Calculated properties

At the r2SCAN+rVV10 level, PbGeTeO6 (space group P312) shows a density of 6.85 g/cm³, an energy above competing phases of -16 meV/atom and a cohesive energy of 4.47 eV/atom.

At the PBE level, intermetallic UCu2Sn (space group #194) shows a formation energy of -0.02 eV per atom.

According to HSE06, magnesium palladium fluoride (MgPdF6) (space group #148) has a computed band gap of 4.22 eV.

According to r2SCAN+rVV10, Ta2Si3Te (space group #63) has a density of 8.89 g/cm³, an energy above competing phases of 124 meV/atom, a cohesive energy of 5.97 eV/atom and a states at Fermi level of 0.32 per eV per atom.

At the r2SCAN level, strontium gallium telluride (SrGa2Te4) (space group #66) shows a volume of 33.8 Å³ per atom. Measurements on it find a volume of 32.54 Å³/atom (diffraction).

According to QSGW, Ba3O(CO4) (space group C2/c) has a computed band gap of 7.27 eV.

According to r2SCAN+rVV10, beryllium aluminum rhenium oxide (BeAlReO6) (space group #113) has a magnetic moment of 0.00 μB per atom.

According to r2SCAN+rVV10, Sm2MgN4S (space group #129) (remark: 4f moments left out) has a magnetic moment of 0.00 μB per atom.

According to r2SCAN, lithium manganese nickel arsenide (Li4Mn4NiAs4) (space group #8) has a largest atomic moment of 3.96 μB, a magnetisation of 0.00 T and a lead of parallel spins over the best other order of -202.4 meV per magnetic atom.

At the RPBE against the same mixture level, intermetallic Tm2In (space group #194) (compare: mixture) shows an energy in RPBE above the mixture of its competing phases of -8 meV per atom.

At the r2SCAN level, Nb2PbC (space group P-3m1) shows a formation energy of -0.36 eV per atom.

At the r2SCAN level, FeAu(CN)3 (space group #39) shows a density of 3.74 g/cm³.

At the r2SCAN level, intermetallic VOs (space group #221) (spin polarisation off) shows a density of 14.80 g/cm³, a cohesive energy of 6.70 eV/atom and a states at Fermi level of 1.33 per eV per atom.

According to r2SCAN, Na2NiMnO4 (space group Imma) has a density of 4.72 g/cm³ and a cohesive energy of 4.46 eV/atom.

According to r2SCAN+rVV10, rubidium mercury arsenide (Rb4HgAs2) (space group #166) has a formation energy of -0.54 eV per atom.

At the r2SCANh level, Sr2ZrTiO6 (space group I4/m) shows a computed band gap of 3.99 eV.